- In$_{4}$Mg$_{2}$Se$_{3}$S$_{5}$ [Cm]: r²SCAN electronic permittivity by r2SCAN 6.07
- SnIn$_{2}$ZnN$_{4}$ [Pmn2$_{1}$]: r²SCAN electronic permittivity by r2SCAN 8.63
- Sb$_{2}$S$_{5}$ [Ama2]: r²SCAN electronic permittivity by r2SCAN 6.76
- Li$_{2}$O [P4$_{2}$/mnm]: r²SCAN electronic permittivity by r2SCAN 2.81 [expt.: Li2O (Fm-3m): electronic permittivity 2.68 (infrared reflectivity)]